A substitutional As impurity (site 1 of 2) in R8 germanium (1 out of 32) was studied in DFT (PBE), where its DOS near EF (about ±0.4 eV) equals 0.208 states/eV per atom.

As substituting for Si (site 4 of 6) in Ge2Si3 (Cm) (1 in 18) was studied in DFT (PBE), where its substitution energy E_sub equals 0.57 eV.

Within HSE06@PBE, a sheet of Mo2 S2 Se1 Te1 (Pm) (2 monolayers) is found to have a calculated E_gap of 1.32 eV.

CsI3 (cesium triiodide) (Pnma) was studied in revPBE (remark: doubtful), where its calculated widest DOS gap near the Fermi level EF equals 1.877 eV. Measurements on it find a band gap of 1.79 eV (single crystal).

Within DFT (PBEsol), HfTiCN (P3m1) is found to have a DOS near EF (about ±0.4 eV) of 0.376 states/eV per atom.

Within HSE06@PBE, Ge1 Mg1 N4 Si1 Zn1 (P1) is found to have a calculated E_gap of 4.43 eV.

Within DFT (PBE), a (11-20) film of TiTaC (about 9 Å thick, with Nb for the outermost Ta) is found to have a calculated E_gap of 0.00 eV.

SiO2 (silica) (I4_1/amd) was studied in MACE-MPA-0 (machine-learned potential), where its mean atomic volume equals 8.9 Å3/atom. When SiO2 (P3221) is measured, the volume is 12.56 Å³/atom (diffraction).

Within RPBE, the (001) ordered Zr0.5Hf0.5O2 surface (P2/c) (7.9 Å thick film) is found to have an E_vac − E_VBM of 5.47 eV.

Within DFT-LDA, the (11-20) surface of In2Bi (P63/mmc) (11.0 Å film) is found to have a work function of 4.29 eV.

Within PBE0@PBE, the (0001) surface of In2S3 (indium sulfide) (R-3c) (5.9 Å thick film) is found to have an EA of 3.88 eV.

Bi4 Ge1 Te7 (P-3m1) was studied in rev-vdW-DF2, where its calculated widest DOS gap near the Fermi level EF equals 0.394 eV and its calculated highest occupied to lowest unoccupied eigenvalue gap equals 0.394 eV. Experiment gives Bi4 Ge1 Te7 (P-3m1) a band gap of 0.17 eV (layered, alternating Bi2Te3 quintuple and GeBi2Te4 septuple layers, PbBi4Te7 type, single crystal, 23 K, ARPES).

Within DFT (PBEsol), the neutral F interstitial in cuprite (cuprous oxide) (in the oxygen-rich limit, using a cell of 24 atoms) is found to have a ΔEf of -1.72 eV.

Within PW91, the (001) surface of TiSe (titanium monoselenide) (Pnma) (9.4 Å thick film) is found to have a DOS near EF (about ±0.2 eV) of 1.173 states/eV per atom.

güggenite (MgCu2O3) was studied in MACE-MPA-0 (machine-learned potential), where its mean atomic volume equals 10.4 Å3/atom. Measurements on it find a volume of 9.94 Å³/atom (diffraction).

Within DFT (PBEsol), As substituting for Te (site 1 of 3) in a sheet of Hf2 Se3 Te3 Zr1 (11.1% As-doped) is found to have a DOS near EF (about ±0.4 eV) of 0.198 states/eV per atom.

A (110) film of HgSe (mercury selenide) (around 9 angstroms thick, outermost selenium swapped out for sulfur) was studied in hybrid DFT (HSE06), where its E_vac − E_VBM equals 5.99 eV.

Ge substituting for Si in LaRu2Si2 (I4/mmm) (1 in 10) was studied in DFT (PBE), where its DOS near EF (about ±0.4 eV) equals 0.477 states/eV per atom.

Within DFT (r2SCAN), F substituting for O in Na2MoO4 (sodium molybdate) (I4_1/amd) (1 out of 16) is found to have a total magnetic moment per cell of 1 μ_B and a maximum site-projected spin moment of 0.715 μ_B.

The (11-20) surface of GeSi3 (P3m1) (3.9 Å film, hydrogen-capped) was studied in DFT (PBEsol), where its E_vac − E_VBM equals 5.56 eV.

Within DFT (r2SCAN), a sheet of ordered PbSe0.125S0.875 is found to have an electron band mass of 0.17 m₀.

A sheet of Sb2SeTe2 (R3m) (3 layers) was studied in DFT-LDA (remark: doubtful), where its E_vac − E_VBM equals 5.56 eV.

Pt3 S1 Se7 Ti1 (Pm) was studied in DFT (PBE), where its DOS near EF (about ±0.4 eV) equals 0.171 states/eV per atom.

Within MACE-MPA-0 (machine-learned potential), Bi1 Nb1 O8 Si2 (I-4m2) is found to have an elastic stiffness constant C44 of 56.57 GPa.